When oxygen at the nitrogen position in actinium nitride (P63mc, #186) (site fraction 1/24) is calculated with r2SCAN+D3(BJ) (remark: doubtful), the density of states within about 0.4 eV of the Fermi level is 0.052 states/eV per atom. When ZrTiO4 (orthorhombic, Pbcn) is measured, the density is 5.15 g/cm³ (theoretical density from unit cell). We ran DFT (PBEsol) on zirconium titanate (C2, #5) and found that its lattice constant c is 5.718 Å, its density is 4.378 g/cm³, its mean distance to the nearest neighbour is 1.932 Å and its mean distance from Zr to its 6 nearest neighbours is 2.077 Å. We ran SevenNet-0+D3(BJ) (machine-learned potential) on a neutral nitrogen monovacancy (site 1 of 2) in β-germanium nitride (supercell of 28 atoms, under nitrogen-rich conditions) and found that its formation energy is 2.4 eV. When Cu6Ni (C2/m, #12) is calculated with PET-OMat-S (machine-learned potential), the formation energy is 0.0 eV per atom. When the (110) surface of chalcopyrite CdGeAs2 (I-42d) (8.4 Å film) is calculated with DFT (PBE), the ionization energy is 4.9 eV. When ZnCdPt2 (P4/mmm, #123) is calculated with DFT (LDA), the density of states within about 0.2 eV of the Fermi level is 0.218 states/eV per atom and the mean Fermi velocity is 10.97 10⁵ m/s. When Rh4NiY (Cmmm, #65) is calculated with DFT (PBEsol), the density of states within about 0.4 eV of the Fermi level is 1.244 states/eV per atom. We ran hybrid DFT (HSE06) on the (1 0 0) surface plane of Al4GaAs5 (I-4, #82) (4.5-Å-thick slab) (remark: doubtful: the step to a band edge, which was taken from another method's bands, may not hold here) and found that its theoretical smallest direct gap is 0.894 eV. In the lab, Ti2O3 (R-3c) shows a work function of 3.9 eV (single crystal, (10-12) face, UHV cleaved). When the (0001) surface of corundum-type Ti2O3 (R-3c) (9.3 Å film) is calculated with DFT (PBEsol), the work function is 3.2 eV. When the (11-20) surface plane of ScInO3 (R3c, #161) (10.9-Å-thick slab) is calculated with DFT (PBE), the theoretical smallest direct gap is 2.007 eV. When Si substituting for Al in Mo6PtAl (Pm-3) (1 in 4) is calculated with DFT (PBE), the substitution energy is -0.3 eV. When the (1 1 0) surface plane of PbFeRu2 (Fm-3m, #225) (6.6-Å-thick slab) is calculated with DFT (r2SCAN), the magnetic moment is 1.3 μB per atom. We ran MACE-MPA-0 (machine-learned potential) on WMo3N2 (Imm2) and found that its formation energy is -0.2 eV per atom. In experiments on bulk GeO2 (rutile, P42/mnm), the band gap is 4.68 eV (10 K, optical absorption). When the (0 1 0) surface plane of α-PbO2-type germanium dioxide (8.1-Å-thick slab) is calculated with PBE0@PBE, the theoretical band gap is 3.6 eV. When C49 titanium disilicide (Cmcm, #63) is calculated with DFT (r2SCAN), the density of states within about 0.2 eV of the Fermi level is 0.244 states/eV per atom. We ran DFT (PBE) on the (11-20) surface of GaAl3Sb4 (R3m) (11.0 Å film) and found that its electron affinity is 4.2 eV. When bulk MgGeO3 (Pbca) is measured, the optical gap is 5.68 eV (polycrystal, 295 K, diffuse reflectance). When the (001) surface of clinopyroxene MgGeO3 (C2/c) (10.3 Å film) is calculated with DFT (PBEsol), the theoretical smallest direct gap is 2.045 eV. We ran optB88-vdW on molybdenum at the rhenium position in hexagonal rhenium diboride (x_Mo = 25%) and found that its density of states within about 0.4 eV of the Fermi level is 0.277 states/eV per atom. Measurements on InS (Pnnm) find a volume of 23.29 Å³/atom (diffraction). When indium monosulfide (P63/mmc, #194) is calculated with PET-OMAD-S+D3(BJ) (machine-learned potential), the volume is 25 Å³ per atom. We ran DFT (PBEsol) on Al2Zr4SbP (Pm, #6) and found that its density is 6.208 g/cm³, its mean distance to the nearest neighbour is 2.668 Å, its lattice constant a is 5.432 Å, its lattice constant b is 3.889 Å, its lattice constant c is 7.236 Å and its β of the conventional cell is 90.16 °. Experiment gives SnCu3 (Cmcm) a volume of 14.27 Å³/atom (293 K, diffraction). When SnCu3 (P63/mmc, #194) is calculated with MACE-MPA-0 (machine-learned potential), the volume is 15 Å³ per atom. We ran MACE-MPA-0 (machine-learned potential) on the (11-20) surface plane of HgZnSTe (R3m, #160) (8.6-Å-thick slab) and found that its surface energy is 0.2 J/m². We ran HSE06@PBE on the (11-20) surface plane of ZnHgS2 (P3m1, #156) (5.9-Å-thick slab) and found that its electron affinity is 3.9 eV. We ran MACE-MPA-0 (machine-learned potential) on a neutral tantalum monovacancy in Al6TaTi (P4/mmm, #123) (32-site supercell, all Δμ = 0 relative to the elemental phases) and found that its formation energy is 1.8 eV.